Task: estimate the PBEsol result for FePd (10-10) in R-3m (5.4 Å film).
Answer: workfunction 4.6 eV

Q: What does PBEsol give for neutral Li in an interstitial position in NiAs2 in P-1 (30-atom cell)?
A: The maximum atomic displacement in the host lattice is 0.820 Å.

Q: What does r2SCAN give for ordered PtGe0.5Si0.5 (010) in Pmc21 (12.2 Å film)?
A: The workfunction is 4.7 eV.

Task: estimate the LDA result for BaPbZrSnO6 in Pmm2.
Answer: crystal density 7.763 g/cm^3, mean NN distance 2.173 Å, a-axis lattice constant 5.784 Å, b-axis lattice constant 5.810 Å, c-axis lattice parameter 4.141 Å and average bond length from Pb to its 4 closest atoms 2.598 Å

Q: What does LDA give for a neutral N vacancy (next to 4 Nb and 2 Ta) in ordered Ta0.25Nb0.75N in Pmm2 (32-atom cell)?
A: The mean radial displacement of the defect's first coordination shell (positive outward) is 0.011 Å and the maximum atomic displacement in the host lattice is 0.018 Å.

Q: What does vdW-DF-cx give for an ultrathin sheet of CoSBr in Pmmn (1 layer)?
A: The density of states within about 0.2 eV of the Fermi energy is 0.303 states/eV per atom.

Task: estimate the PBE result for cubic double perovskite Ba2CaOsO6 (remark: not the ground state).
Answer: density of states within about 0.4 eV of the Fermi energy 0.403 states/eV per atom, spin polarization ratio near the Fermi energy 54.93 % and maximum local spin moment 1.091 μB

Task: estimate the LDA result for the (110) surface of CdZnSb4 in F222 (4.6 Å film) (remark: doubtful: it includes the strain energy of another functional's geometry).
Answer: surface energy γ 0.5 J m-2

Task: estimate the HSE06@PBE result for the (010) surface of GaAlP2 in Pmc21 (13.4 Å film).
Answer: IP 5.9 eV

Task: estimate the PBE result for a film with its surfaces parallel to the (100) planes of In2AlN3 (about 10 Å thick (on the ordered crystal's own axes)).
Answer: IP 5.2 eV

Task: estimate the r2SCAN result for a neutral Cd vacancy in CdPtF6 in R-3 (32-atom cell, from the pure elements) (remark: doubtful: it includes the strain energy of another functional's geometry).
Answer: energy of formation 7.0 eV

Q: What does PET-OMAD-S (machine-learned potential) give for ordered W1.5Mo0.5TaBP in Pm (remark: doubtful: it relaxed to a cell whose proportions differ from the given one's by over 8%)?
A: The heat of formation is -0.4 eV atom⁻¹.

Task: estimate the r2SCAN result for a neutral Au vacancy (next to 2 Ag, 6 Au and 3 In) in Au3AgIn in P3m1 (30-atom cell, from the pure elements).
Answer: energy of formation 0.7 eV

Q: What does PBE give for a neutral Cu vacancy in RuCuAl in Fmmm (24-atom cell)?
A: The density of states within about 0.4 eV of the Fermi energy is 0.617 states/eV per atom.

Q: What does LDA (VWN) give for rocksalt MgO (110) (10.5 Å film) (remark: doubtful: it includes the strain energy of another functional's geometry)?
A: The surface energy γ is 2.5 J m-2.
Experimentally, MgO (Fm-3m) has a mean surface energy of 1 J/m² (298 K, in vacuum).

Q: What does PBEsol give for α-Ta?
A: The mean atomic volume is 18 Å3/atom.
When it is measured, the volume is 18.06 Å³/atom (diffraction).

Q: What does PBE+D3(BJ) give for trigonal Te (0001) in P3121 (13.9 Å film)?
A: The workfunction is 4.8 eV.
When Te (P3121) is measured, the work function is 4.8 eV (photoelectric).

Task: estimate the PBEsol result for the (111) surface of Co in Fm-3m (22.0 Å film).
Answer: workfunction 5.2 eV
In the lab, Co (fcc, Fm-3m) shows a work function of 5 eV.

Q: What does SevenNet-0+D3(BJ) (machine-learned potential) give for an ultrathin sheet of CdPSe3 in R-3 (2 layers)?
A: The cleaving energy is 0.3 J m-2.

Q: What does PBEsol+D3(BJ) give for ordered Mg0.5Zn0.5S0.5Se0.5 (11-20) in P3m1 (4.1 Å film) (remark: doubtful: it includes the strain energy of another functional's geometry)?
A: The surface energy γ is 0.7 J m-2.

Q: What does PBEsol give for Li2MgZrO4 (100) in I-4m2 (6.3 Å film)?
A: The surface energy γ is 1.0 J m-2.

Task: estimate the r2SCAN result for CuBiOTe (100) in P4/nmm (8.0 Å film).
Answer: IP 3.9 eV

Q: What does MACE-MPA-0 (machine-learned potential) give for IrCo2Pt3 in P-3m1?
A: The stiffness matrix element C44 is 101.2 GPa and the Voigt-Reuss-Hill Poisson ratio ν_VRH is 0.312.

Task: estimate the PBEsol result for TiMo (010) in Cmmm (7.0 Å film).
Answer: density of states within about 0.2 eV of the Fermi energy 1.284 states/eV per atom

Task: estimate the PBEsol result for an O-for-N substitution (site 4 of 4) in α-Si3N4 (1 in 16).
Answer: ΔE_sub 1.2 eV

Task: estimate the PBE result for A-type Eu2O3 (0001) (6.0 Å film).
Answer: mean NN distance 2.345 Å, film thickness measured between the outermost atomic centers 4.193 Å and min. internuclear distance 2.276 Å

Task: estimate the MACE-MPA-0 (machine-learned potential) result for the (010) surface of VCrAs2 in Pmc21 (18.5 Å film).
Answer: surface energy γ 1.7 J m-2

Task: estimate the PBE result for B3 AlSb.
Answer: polycrystalline shear modulus in the Voigt-Reuss-Hill approximation 28.93 GPa, VRH Young's modulus 72.67 GPa, stiffness matrix element C11 77.06 GPa, stiffness matrix element C12 35.94 GPa, stiffness matrix element C44 36.36 GPa and Voigt-Reuss-Hill Poisson ratio ν_VRH 0.256
When it is measured, the shear modulus is 31.9 GPa, the Young's modulus is 79.4 GPa (zincblende, isotropic polycrystal average), the C11 is 87.69 GPa (zinc blende, 300 K), the C12 is 44.3 GPa (cubic ZnS structure), the C44 is 41.6 GPa (cubic ZnS structure) and the Poisson's ratio is 0.33 (zincblende).

Q: What does HSE06@PBE give for HfSnO4 in Cmmm?
A: The computed band gap is 4.2 eV.

Q: What does PBE give for a neutral Cu vacancy (4-fold site) in covellite CuS in P63/mmc (36-atom cell, Cu-rich)?
A: The energy of formation is 0.7 eV.

Task: estimate the PBE result for a Zr-for-Nb substitution in ordered LiTa0.5Nb0.5O3 in R3 (1 in 4).
Answer: M_tot per cell 0.999 μB and maximum local spin moment 0.101 μB

Task: estimate the vdW-DF-C09 result for a neutral Zn vacancy (site 3 of 5) in CdZn5O6 in P3m1 (48-atom cell) (remark: doubtful: the moment doesn't fit the electron count, so bands are partly filled on this k-mesh).
Answer: M_tot per cell 1.729 μB and maximum local spin moment 0.342 μB